Simulation summary

AlN, -1.5% (0001) biaxial strain
functional: AM05
volume: 10.3 Å³/atom
experiment: unstrained AlN (P63mc): volume 10.43 Å³/atom (diffraction)

CaPb₃Se₄ (space group #221)
functional: DFT (PBEsol)
formation energy: -0.91 eV/atom